Computed values

At the GGA-PBE level, ordered KCl₀.₅I₀.₅ (R3̄m) shows a calculated E_gap of 3.73 eV. According to r²SCAN, TaAs₂ (C2/m) has a calculated E_gap of 0.00 eV. At the HSE level, a sheet of MoTe2 (two layers, turned 180°, Te over Te) shows a calculated E_gap of 1.61 eV. According to HSE06@PBE, ordered Hf₀.₅Zr₀.₅SnS₂Se₂ (P3m1) (superlattice, 2/2 stacking) has a calculated E_gap of 1.29 eV. At the rev-vdW-DF2 level, Au₃Sc (P6₃/mmc) shows a calculated E_gap of 0.00 eV. At the GGA-PBEsol level, Ru4Zn2SnGe (P4/mmm) (3 + 3 superlattice) shows a calculated E_gap of 0.00 eV. At the GGA-PBE level, ordered Hf₀.₅Ti₀.₅SiC₂ (P3m1) (superlattice, 1/1 stacking) shows a calculated E_gap of 1.01 eV. At the GGA-PBE level, a freestanding sheet of WO₂ (bilayer, one layer rotated by 180°, O at the hollow site) shows a calculated E_gap of 1.18 eV. According to GGA-PBE, SiGe (Pmma) (2 + 2 superlattice) has a calculated E_gap of 0.36 eV. In experiments on Si0.5Ge0.5 (alloy, amorphous), the optical gap is 1.45 eV (film, hydrogenated a-Si,Ge:H, about 50 at.% Ge, glow discharge, Tauc plot). At the GGA-PBE level, ScCdInC2 (P-4m2) shows a calculated E_gap of 0.35 eV. At the rev-vdW-DF2 level, a freestanding sheet of SnSSe (bilayer, 180° twist, Se on top of S) shows a calculated E_gap of 0.61 eV. According to GGA-PBEsol, chalcopyrite ZnGeP2 (I-42d) has a calculated E_gap of 1.07 eV. Measurements on it find a band gap of 2.0 eV (single crystal, absorption edge and electroreflectance). According to GGA-PBE, ZrSc₂As₂SeS (Pmm2) (superlattice, 2/2 stacking) has a calculated E_gap of 0.00 eV. At the HSE06+D3(BJ) level, Li2AgBi (F-43m) shows a calculated E_gap of 0.00 eV. At the r²SCAN level, ordered Hf₂PtAl₀.₅Ga₀.₅ (Pmmm) (superlattice, 2/2 stacking) shows a calculated E_gap of 0.00 eV. According to optB86b-vdW, a freestanding sheet of MoS₂ has a calculated E_gap of 1.79 eV.